DFT results

GGA-PBEsol run on monoclinic AlAuO12Sb4 (P2/m), neutral aluminum-on-antimony antisite (AlSb) (site 1 of 2), cell size N_atoms = 36 finished: mean density of states in a window of roughly ±0.4 eV centred on EF = 0.135 states/eV per atom
DFT-LDA run on silicon ditelluride, substitutional indium impurity at the silicon site (InSi) in a sheet, dopant: In, 8.33% (remark: doubtful: the k-mesh, or the interpolation on it, may be too coarse) finished: mean density of states in a window of roughly ±0.4 eV centred on EF = 0.506 states/eV per atom
DFT-LDA run on TaMoS2Te2 (P-6m2), Sb substituting for Mo, 1 in 4 (remark: doubtful) finished: mean density of states in a window of roughly ±0.4 eV centred on EF = 0.582 states/eV per atom
GGA-PBEsol run on HfZr3CN3 (R3m), Sc substituting for Zr (site 2 of 3), 1 in 12 finished: mean density of states in a window of roughly ±0.4 eV centred on EF = 0.284 states/eV per atom
PBE+D3(BJ) run on monoclinic Hf2I3P3 (Pm), substitutional selenium impurity at the iodine site (SeI) (next to 4 Hf), dopant: Se, 8.33% finished: mean density of states in a window of roughly ±0.4 eV centred on EF = 0.231 states/eV per atom
optB88-vdW run on orthorhombic Si4TaTi3 (Pmmm), substitutional tin impurity at the silicon site (SnSi) (site 2 of 2), dopant: Sn, 6.25% finished: mean density of states in a window of roughly ±0.4 eV centred on EF = 0.597 states/eV per atom
DFT-LDA run on Sn3Ge5 (P-43m) finished: mean density of states in a window of roughly ±0.4 eV centred on EF = 0.054 states/eV per atom, shear modulus (VRH average) = 39.55 GPa, VRH Young's modulus = 96.96 GPa, ΔE_mix vs. Fd-3m Sn and Fd-3m Ge = 52.37 meV per atom, Poisson's ratio (Voigt–Reuss–Hill average) = 0.226, estimated Vickers hardness (empirical correlation) = 5.972 GPa
GGA-PBE run on Zr3TiN2 (Amm2), Hf substituting for Zr (site 2 of 2), 1 in 12 finished: mean density of states in a window of roughly ±0.4 eV centred on EF = 0.532 states/eV per atom
GGA-PBEsol run on tetragonal CN2Ti3 (I4/mmm), neutral carbon vacancy (VC), cell size N_atoms = 30 finished: mean density of states in a window of roughly ±0.4 eV centred on EF = 0.382 states/eV per atom
GGA-PBE run on orthorhombic Al3Sc2Ta2 (Cmmm) finished: mean density of states in a window of roughly ±0.4 eV centred on EF = 0.551 states/eV per atom
rev-vdW-DF2 run on orthorhombic palladium disulfide (Pbca) finished: mean density of states in a window of roughly ±0.4 eV centred on EF = 0.255 states/eV per atom
r2SCAN+D3(BJ) run on Nb2WMoS8 (Pmm2) finished: mean density of states in a window of roughly ±0.4 eV centred on EF = 0.401 states/eV per atom
GGA-PBEsol run on monoclinic ordered Sn0.5Ge0.5 (Pm), substitutional phosphorus impurity at the germanium site (PGe) (next to 2 Ge and 2 Sn), dopant: P, 12.5% finished: mean density of states in a window of roughly ±0.4 eV centred on EF = 0.160 states/eV per atom
r2SCAN+rVV10 run on Nb3V2CN4 (Amm2) (remark: doubtful) finished: mean density of states in a window of roughly ±0.4 eV centred on EF = 0.352 states/eV per atom
GGA-PBEsol run on cubic ordered Zr0.75Ti0.25N (Pm-3m) finished: mean density of states in a window of roughly ±0.4 eV centred on EF = 0.372 states/eV per atom
r²SCAN run on monoclinic GePdPt (Cm), substitutional lead impurity at the germanium site (PbGe) (next to 4 Pd and 5 Pt), 1 of 9 replaced finished: mean density of states in a window of roughly ±0.4 eV centred on EF = 0.207 states/eV per atom
r²SCAN run on antiperovskite Fe3NPd finished: mean density of states in a window of roughly ±0.4 eV centred on EF = 0.649 states/eV per atom, electron spin polarization in an energy window around EF = -76.90 %, largest on-site spin moment = 2.826 μB
optB88-vdW run on monoclinic C2GeSi11Sn2 (Cm) finished: mean density of states in a window of roughly ±0.4 eV centred on EF = 0.192 states/eV per atom
DFT-LDA run on A15 trichromium silicide finished: mean density of states in a window of roughly ±0.4 eV centred on EF = 0.705 states/eV per atom
PW91 run on CCl4OSc4, neutral scandium vacancy (VSc) (next to 1 C, 3 Cl and 2 O) in a sheet, cell size N_atoms = 20 finished: mean density of states in a window of roughly ±0.4 eV centred on EF = 0.198 states/eV per atom
GGA-PBE run on epsilon-Au3In, substitutional cadmium impurity at the indium site (CdIn), dopant: Cd, 12.5% finished: mean density of states in a window of roughly ±0.4 eV centred on EF = 0.289 states/eV per atom
DFT-LDA run on TaNb2V3N6 (P31m) finished: mean density of states in a window of roughly ±0.4 eV centred on EF = 0.548 states/eV per atom, mixing energy relative to NbVN2 and TaVN2 in the P3m1 structure = -0.771 meV per atom
GGA-PBEsol run on alpha-iron finished: mean density of states in a window of roughly ±0.4 eV centred on EF = 0.937 states/eV per atom, electron spin polarization in an energy window around EF = 34.77 %, largest on-site spin moment = 2.090 μB, free-carrier plasma energy averaged over all directions = 7.022 eV, direction-averaged ρλ = 5.077 10⁻¹⁶ Ω m²; vs lab value: ordered moment = 2.22 μB (bcc, for Fe, polarised neutron diffraction), plasma energy = 4.09 eV (by Drude fit to optical constants)
vdW-DF-cx run on orthorhombic GeSiW (Amm2), substitutional bismuth impurity at the germanium site (BiGe) (next to 5 Ge and 5 W), 1 of 8 replaced finished: mean density of states in a window of roughly ±0.4 eV centred on EF = 0.237 states/eV per atom
DFT-LDA run on Mg14MoGa (Amm2) finished: mean density of states in a window of roughly ±0.4 eV centred on EF = 0.501 states/eV per atom
DFT-LDA run on YAl2Ge2 (P-3m1), Ga substituting for Ge, 1 in 12 finished: mean density of states in a window of roughly ±0.4 eV centred on EF = 0.293 states/eV per atom
revPBE+D3(BJ) run on rhombohedral Sb (R-3m), Ge substituting for Sb, 12.5% Ge (remark: doubtful) finished: mean density of states in a window of roughly ±0.4 eV centred on EF = 0.340 states/eV per atom
PBE+D3(BJ) run on hexagonal Al3Si (P63/mmc) finished: mean density of states in a window of roughly ±0.4 eV centred on EF = 0.435 states/eV per atom
GGA-PBE run on NbReSi (P31m) finished: mean density of states in a window of roughly ±0.4 eV centred on EF = 0.584 states/eV per atom
GGA-PBEsol run on triclinic TaW6 (P-1) finished: mean density of states in a window of roughly ±0.4 eV centred on EF = 0.396 states/eV per atom
GGA-PBEsol run on rhombohedral MoNb3O6 (R3) finished: mean density of states in a window of roughly ±0.4 eV centred on EF = 0.583 states/eV per atom
r2SCAN+rVV10 run on HfZrV2S8, sheet finished: mean density of states in a window of roughly ±0.4 eV centred on EF = 0.375 states/eV per atom, electron spin polarization in an energy window around EF = 92.92 %, largest on-site spin moment = 1.234 μB